compound; space group; case; expt.; functional; remark; result
SnPtS₄; C2/m, monoclinic; 2D sheet, 2 layers thick; -; PET-MAD-S 1.6+D3(BJ) (machine-learned potential); -; cleavage energy Ecl 0.36 J/m²
MoSe₂; -; vanadium at the molybdenum position in a sheet, 25% V doping; -; hybrid DFT (HSE06); -; electron affinity χ 5.44 eV
Sb₂Se₂Te; R-3m, rhombohedral; 2D sheet, 1L; -; r2SCAN+D4; -; cleavage energy Ecl 0.27 J/m²
GaInAsSb; P3m1, trigonal; neutral copper interstitial (Cuᵢ), 36-atom supercell, elemental reference states; -; PBE+D3(BJ); doubtful: it includes the strain energy of another functional's geometry; ΔEf 2.00 eV
Ta₂Se₃S; P3m1, trigonal; -; -; rev-vdW-DF2; -; E_form -0.91 eV per atom
TaWMo₂P₄; Amm2, orthorhombic; neutral molybdenum monovacancy (VMo) (site 2 of 2), 24-atom supercell, elemental reference states; -; DFT (r2SCAN); -; ΔEf 2.28 eV
Na₂PdC₂; P-3m1, trigonal; -; smallest direct gap 2.09 eV (powder, diffuse reflectance); DFT-PBEsol; -; "computed maximum gap around the Fermi energy 0.729 eV; computed energy gap between occupied and unoccupied states 0.729 eV"
Tl₈C₄Te₂SeS; R3m, rhombohedral; -; -; PET-MAD-S 1.6 (machine-learned potential); -; volume per atom 25.5 A^3/atom
α-SnO; -; -; -; DFT-PBEsol; -; electronic density of states near the Fermi level (within about 0.2 eV) 0.043 states/eV per atom
HfSn2S5Se; Cm; -; -; rev-vdW-DF2; -; directionally averaged hole effective mass (harmonic mean) 0.451 m_0
AsPV₂O₈; Amm2, orthorhombic; -; -; LDA+U; -; total magnetic moment per atom 0.33 μ_B/atom
(001)-oriented Mo surface; Im-3m, cubic; 7.8-Å-thick slab; Mo (Im-3m): mean surface energy 1.96 J/m² (solid at melting point); MEAM (force field); -; surface energy σ 2.94 J/m²
β-GaS; P6₃/mmc, hexagonal; 2D sheet, 1L; GaS (P63/mmc): ionisation energy 6.5 eV; revPBE+D3; -; IP 6.04 eV
Ti3Co2Si3; Cmcm; -; -; DFT (r2SCAN); -; E_form -0.75 eV per atom
InAlN2; I-42d; (110) surface, 5.0 Å film; -; PBE0@PBE; -; electron affinity χ 3.85 eV
CsCdF₃; R-3m, rhombohedral; strontium at the cesium position (SrCs), ε_biaxial = +3%, strain plane (111) in the ordered-cell basis, doping level 1/8; -; DFT-PBE; -; "cell parameter a 6.640 Å; c-axis lattice parameter 7.650 Å; ⟨d⟩ from the doped site to its 12 NNs 3.015 Å; relative change in volume per atom -0.457 %"
Na₃AgLi₄S₄; P-43m, cubic; -; -; DFT-PBE; -; electron effective mass 0.29 m_0
CdHgSeTe; P3m1, trigonal; neutral antisite mercury on the selenium sublattice (HgSe), 36-atom simulation cell; -; DFT-PBEsol; doubtful; "net spin magnetic moment per cell 0.246 Bohr magnetons; maximum atom-resolved spin moment 0.021 Bohr magnetons"
In₆AlAs₇; I-4m2, tetragonal; -; -; DFT-PBEsol; -; computed energy gap between occupied and unoccupied states 0.000 eV
ε-W₂C; -; chlorine at the carbon position (ClC) (site 1 of 2), on 1 of 9 sublattice sites; -; vdW-DF-C09; doubtful: it includes the strain energy of another functional's geometry; energy of substitution 5.48 eV
Zn3CdCl8; R-3m; sheet, 1 layer; -; rev-vdW-DF2; -; IP 7.96 eV
(010)-oriented In₃AlGaP₅ surface; Cm, monoclinic; 6.0-Å-thick slab; -; PET-OMat-S (machine-learned potential); -; surface energy σ 0.69 J/m²
TiMoC; P3m1; (11-20) surface, 4.5 Å film; -; DFT-PBE; doubtful: it includes the strain energy of another functional's geometry; surface energy σ 3.10 J/m²
delta′-Ti2N; I41/amd; (001) surface, 11.0 Å film; -; DFT-PBEsol; -; work function φ 3.59 eV
Al₂Fe₂Co; C2/m, monoclinic; -; -; MACE-MPA-0 (machine-learned potential); -; volume per atom 12.2 A^3/atom
(110)-oriented C11b Ti₂Pd surface; -; 11.0-Å-thick slab; -; DFT (LDA); -; electronic density of states near the Fermi level (within about 0.2 eV) 1.270 states/eV per atom
SnPbTe₂; P4/mmm, tetragonal; -; -; SevenNet-l3i5 (machine-learned potential); -; "shear modulus (VRH average) 21.83 GPa; E_Hill 55.05 GPa; excess enthalpy over a mechanical mixture of Fm-3m SnTe and Fm-3m PbTe 3.312 meV/atom; Poisson's ratio (Hill) 0.261; longitudinal sound speed in the polycrystalline material 3.095 km s⁻¹; isotropic aggregate VS 1.760 km s⁻¹"
rock-salt BaS; Fm-3m; -; band gap 3.8 eV (rock salt); PBE+D3(BJ); -; "computed maximum gap around the Fermi energy 2.112 eV; computed energy gap between occupied and unoccupied states 2.112 eV"
CsSc3Au2Te6; C2/m; -; -; DFT (LDA); -; volume per atom 28.8 A^3/atom
Sn₃S₅Se; Cm, monoclinic; 2D sheet, 1L; -; PBEsol+D3(BJ); doubtful; electron effective mass 0.36 m_0
(11-20)-oriented wurtzite AlSb surface; -; 10.9-Å-thick slab; AlSb (zincblende, F-43m): electron affinity 3.65 eV; DFT (LDA); -; electron affinity χ 4.05 eV
La₃Rh₃SnSb₂; Amm2, orthorhombic; -; -; MACE-MPA-0 (machine-learned potential); -; volume per atom 23.3 A^3/atom